Calculated properties

When a neutral helium interstitial defect in hexagonal Sr4OCl6 (space group P63mc) (supercell of 44 atoms) is calculated with DFT (r2SCAN), the calculated largest eigenvalue gap in the neighborhood of the Fermi level is 5.414 eV and the calculated E_gap (HOMO-LUMO) is 5.414 eV.

We ran hybrid DFT (HSE06) on lithium-site cadmium in cubic Li2O (space group Fm-3m) (1 out of 32) and found that its calculated largest eigenvalue gap in the neighborhood of the Fermi level is 4.012 eV, its calculated E_gap (HOMO-LUMO) is 1.165 eV, its cell spin magnetic moment is 1 μB and its largest local spin magnetic moment μ_spin is 0.129 μB. In the lab, undoped Li2O (Fm-3m) shows a band gap of 8.0 eV (single crystal).

When manganese-site antimony (site 2 of 2) in triclinic MnBi2S4 (space group P-1) (1 out of 4) is calculated with Hartree-Fock (remark: not the ground state; doubtful: the moment doesn't fit the electron count, so bands are partly filled on this k-mesh), the calculated largest eigenvalue gap in the neighborhood of the Fermi level is 2.858 eV and the calculated E_gap (HOMO-LUMO) is 0.000 eV.

When a neutral Ga vacancy in In2GaP3 (space group P-4m2) (24-atom cell) is calculated with hybrid DFT (HSE06), the calculated largest eigenvalue gap in the neighborhood of the Fermi level is 0.940 eV and the calculated E_gap (HOMO-LUMO) is 0.000 eV.

We ran hybrid DFT (HSE06) on rhombohedral CdSnO3 and found that its calculated largest eigenvalue gap in the neighborhood of the Fermi level is 2.790 eV and its calculated E_gap (HOMO-LUMO) is 2.790 eV. In experiments on it, the band gap is 3.07 eV (ilmenite).

We ran hybrid DFT (HSE06) on orthorhombic Zr2Ge3SiN8 (space group Imm2) and found that its calculated largest eigenvalue gap in the neighborhood of the Fermi level is 1.329 eV and its calculated E_gap (HOMO-LUMO) is 1.329 eV.

When a sheet of HfSn4SSe9 is calculated with DFT (PBEsol), the calculated largest eigenvalue gap in the neighborhood of the Fermi level is 0.213 eV and the calculated E_gap (HOMO-LUMO) is 0.213 eV.

We ran BEEF-vdW on scandium-site indium (site 1 of 2) in orthorhombic YSc4AlN6 (space group Pmmm) (1 out of 8) and found that its calculated largest eigenvalue gap in the neighborhood of the Fermi level is 0.603 eV and its calculated E_gap (HOMO-LUMO) is 0.603 eV.

When monoclinic Cd2ZnS2Se (space group Cm) is calculated with DFT (PBEsol) (remark: doubtful: it relaxed to a cell whose proportions differ from the given one's by over 8%), the calculated largest eigenvalue gap in the neighborhood of the Fermi level is 1.031 eV and the calculated E_gap (HOMO-LUMO) is 1.031 eV.

When Mg3Cd2HgS6 (space group Cm) is calculated with DD-RSH-CAM, the calculated largest eigenvalue gap in the neighborhood of the Fermi level is 3.241 eV and the calculated E_gap (HOMO-LUMO) is 3.241 eV.

We ran WC on arsenic-site tellurium (site 4 of 4) in monoclinic Ga3Al3P2As4 (space group Pm) (1 out of 8) and found that its calculated largest eigenvalue gap in the neighborhood of the Fermi level is 1.019 eV and its calculated E_gap (HOMO-LUMO) is 0.000 eV.

We ran hybrid DFT (HSE06) on scandium-site molybdenum in 3R-ScCuO2 (1 out of 7) and found that its calculated largest eigenvalue gap in the neighborhood of the Fermi level is 2.764 eV and its calculated E_gap (HOMO-LUMO) is 2.764 eV. When undoped ScCuO2 (3-layer polytype, R-3m) is measured, the optical gap is 3.88 eV (powder, UV-vis absorption spectra).

When boron-site germanium in rhombohedral SrB2PtO6 (space group R-3) (7.14% Ge-doped) is calculated with hybrid DFT (HSE06) (remark: doubtful: the run may have ended in a false, metastable or unconverged electronic or spin state), the calculated largest eigenvalue gap in the neighborhood of the Fermi level is 3.220 eV and the calculated E_gap (HOMO-LUMO) is 0.000 eV.

When a neutral Se vacancy (next to 1 Cd and 3 Mg) in Mg2Cd2Se3Te (space group Cm) (32-atom cell) is calculated with DFT (PBEsol), the calculated largest eigenvalue gap in the neighborhood of the Fermi level is 1.641 eV and the calculated E_gap (HOMO-LUMO) is 1.641 eV.

When a neutral missing oxygen atom (site 1 of 5) in orthorhombic Ca4Bi6O13 (space group Amm2) (supercell of 46 atoms) is calculated with r²SCAN+D3(BJ), the calculated largest eigenvalue gap in the neighborhood of the Fermi level is 1.578 eV and the calculated E_gap (HOMO-LUMO) is 1.578 eV. Experiment gives undoped Ca4Bi6O13 (Amm2) a band gap of 2.82 eV (powder, diffuse reflectance).

We ran HSE06+D3(BJ) on 1T-HfS2 (space group P-3m1) and found that its calculated largest eigenvalue gap in the neighborhood of the Fermi level is 1.567 eV and its calculated E_gap (HOMO-LUMO) is 1.567 eV. Experiment gives it a band gap of 2.01 eV (CdI2-type layered hexagonal, single crystal, 300 K, optical absorption).